Computed values

When wurtzite CdS (under uniaxial strain of +2% in the [0001] direction) is calculated with PET-OMat-S (machine-learned potential), the mean atomic volume is 26.4 Å^3/atom. When unstrained CdS (P63mc) is measured, the volume is 25.12 Å³/atom (diffraction).
When Mo₂P₃ (P6̄m2) is calculated with PET-MAD-S 1.6 (machine-learned potential), the mean atomic volume is 15.4 Å^3/atom.
When SrCa₂O₃ (P3̄m1) is calculated with r²SCAN, the mean atomic volume is 14.9 Å^3/atom.
When ordered Ga₀.₅Al₀.₅As (P3m1) is calculated with GFN1-xTB (tight binding), the mean atomic volume is 22.8 Å^3/atom.
We ran MACE-MPA-0 (machine-learned potential) on Ti2Si (P63/mmc) and found that its mean atomic volume is 15.2 Å^3/atom.
We ran MS1 on γ-Si₃N₄ and found that its mean atomic volume is 8.3 Å^3/atom. Experiment gives Si3N4 (P63/m) a volume of 10.39 Å³/atom (200 K, diffraction).
When TaNb₆VSe₄ (I4mm) is calculated with rVV10, the mean atomic volume is 19.5 Å^3/atom.
When Pb5Si3 (Pm) is calculated with MACE-MPA-0 (machine-learned potential), the mean atomic volume is 32.7 Å^3/atom.
We ran r2SCANh on tetragonal PbTiO3 (P4mm) (+4.5% biaxial strain in the (110) plane) and found that its mean atomic volume is 14.0 Å^3/atom. Experimentally, unstrained PbTiO3 (P4mm) has a volume of 12.68 Å³/atom (298 K, diffraction).
We ran r²SCAN on CaAgAsO₄ (Cmcm) and found that its mean atomic volume is 13.9 Å^3/atom.
We ran r²SCAN on Pd₅Ni (P4/mmm) and found that its mean atomic volume is 14.3 Å^3/atom.
When SnGe₄Si (P3m1) is calculated with GGA-PBEsol, the mean atomic volume is 24.1 Å^3/atom.
When ScAl4As5 (I-4) is calculated with MACE-MPA-0 (machine-learned potential), the mean atomic volume is 24.4 Å^3/atom.
When Rb₂CaBr₂I₂ (I4/mmm) is calculated with HSE, the mean atomic volume is 43.1 Å^3/atom.
When Ti₂PtPdGa₂ (P6̄m2) (pressurized to 16 GPa) is calculated with PET-MAD-S 1.6 (machine-learned potential), the mean atomic volume is 13.8 Å^3/atom.
When Ba₄Cd₂Sb₃P (Cm) is calculated with GGA-PBEsol, the mean atomic volume is 34.8 Å^3/atom.